Crystal, Symmetry, System, Functional, Cell volume per atom [Å³/atom], experiment
CdSe2Tl2, P-3m1, -, r²SCAN+rVV10, 28.1, -
ClP3Zn2, C2/c, -, r²SCAN+rVV10, 19.0, -
Cs2PSb, P2_12_12_1, -, r²SCAN+rVV10, 39.6, -
CaPdCu2Be2, Imma, no spin, r2SCAN, 13.8, -
Al3Cu2, P-3m1, -, r2SCAN, 14.5, -
B1 scandium monosulfide, -, -, r²SCAN+rVV10, 17.5, volume = 17.23 Å³/atom (diffraction)
W3O6(BO3)2, P1, -, r2SCAN, 14.6, -
FInSe, C2/m, -, r²SCAN+rVV10, 21.1, -